First-principles data

Formula  Symmetry  Case  Method  Result  experimental value
AlB2-type ZrB₂  -  at a pressure of 5 GPa  PET-OMAD-S (machine-learned potential)  arithmetic mean of the Voigt and Reuss shear moduli 212.3 GPa; Hill-averaged Young's modulus 489.0 GPa; c11 535.7 GPa; c12 47.85 GPa; c13 140.9 GPa; c33 380.5 GPa  ZrB2 (P6/mmm) at ambient pressure: shear modulus 220 GPa (ceramic), Young's modulus 450 GPa (ceramic), C11 567.8 GPa (single crystal, 300 K), C12 56.9 GPa (single crystal, 300 K), C13 120.5 GPa (single crystal, 300 K), C33 436 GPa (single crystal, 300 K, rectangular parallelepiped resonance)
TiRu₂Ta  P4/mmm  -  PET-OMat-S (machine-learned potential)  arithmetic mean of the Voigt and Reuss shear moduli 70.41 GPa; Hill-averaged Young's modulus 191.4 GPa; c11 326.3 GPa; c12 159.6 GPa; c13 190.0 GPa; c33 304.1 GPa  -
rock-salt LiCl  Fm-3m  at 5 GPa  DFT-PBE  arithmetic mean of the Voigt and Reuss shear moduli 30.92 GPa; Hill-averaged Young's modulus 77.43 GPa; c11 94.25 GPa; c12 30.94 GPa; c44 30.44 GPa  LiCl (Fm-3m): C11 49.3 GPa (at room temperature, on a single crystal); LiCl (Fm-3m) at ambient pressure: C12 22.8 GPa (single crystal, 300 K), C44 24.95 GPa (single crystal, 300 K); LiCl (NaCl structure, Fm-3m) at ambient pressure: Young's modulus 47.97 GPa (polycrystal, 298 K, Voigt-Reuss-Hill average of single-crystal constants, from single-crystal elastic constants); LiCl (rock salt, Fm-3m) at ambient pressure: shear modulus 19.26 GPa (295 K, Hill average of measured single-crystal constants, ultrasonic pulse)
Hf₂NbCN₂  P3̄m1  -  PET-OMat-S (machine-learned potential)  arithmetic mean of the Voigt and Reuss shear moduli 152.4 GPa; Hill-averaged Young's modulus 381.3 GPa; c11 451.4 GPa; c12 143.8 GPa; c13 175.2 GPa; c33 405.8 GPa  -
ordered RbI₀.₇₅Br₀.₂₅  Pm3̄m  -  PET-OMAD-S (machine-learned potential)  arithmetic mean of the Voigt and Reuss shear moduli 5.23 GPa; Hill-averaged Young's modulus 13.45 GPa; highest phonon frequency at q = 0 for the cell used in the calculation 81.70 1/cm; formation energy referenced to the Fm3̄m phases of RbI and RbBr 10.50 meV/atom; Voigt-Reuss-Hill Poisson ratio ν_VRH 0.285; polycrystalline P-wave velocity 2.207 km s⁻¹  -
In₃As₂Sb  I4̄m2  -  DFT (LDA)  arithmetic mean of the Voigt and Reuss shear moduli 25.81 GPa; Hill-averaged Young's modulus 67.13 GPa; c11 96.15 GPa; c12 27.89 GPa; c13 44.67 GPa; c33 77.98 GPa  -
CuNiAl₂  Fm3̄m  -  PET-OMAD-S (machine-learned potential)  arithmetic mean of the Voigt and Reuss shear moduli 46.32 GPa; Hill-averaged Young's modulus 125.2 GPa; c11 158.5 GPa; c12 131.3 GPa; c44 98.47 GPa; Voigt-Reuss-Hill Poisson ratio ν_VRH 0.351  -
AlBN₂  Pm  -  rev-vdW-DF2  arithmetic mean of the Voigt and Reuss shear moduli 77.88 GPa; Hill-averaged Young's modulus 196.4 GPa; Voigt-Reuss-Hill Poisson ratio ν_VRH 0.261; polycrystalline P-wave velocity 9.186 km s⁻¹; transverse sound velocity v_t of the polycrystalline aggregate 5.224 km s⁻¹  -